Measurements on Ba3SiO5 (I4/mcm) find a volume of 16.62 Å³/atom (diffraction). Ba3SiO5 [I4/mcm] was studied in HSE, where its volume equals 16.6 A^3/atom.
Within TASK, NaScAg2Cl6 [R3] (at 6 GPa) is found to have a theoretical Eg (direct) of 3.770 eV.
Ba2Ni3PdP8 [P-4m2] was studied in DFT-LDA, where its average DOS within approximately ±0.4 eV of the Fermi level equals 0.365 states/eV per atom.
Cs3RbIr2Cl2Br10 [Pmm2] was studied in HSE, where its magnetization M equals 0.11 μB per atom.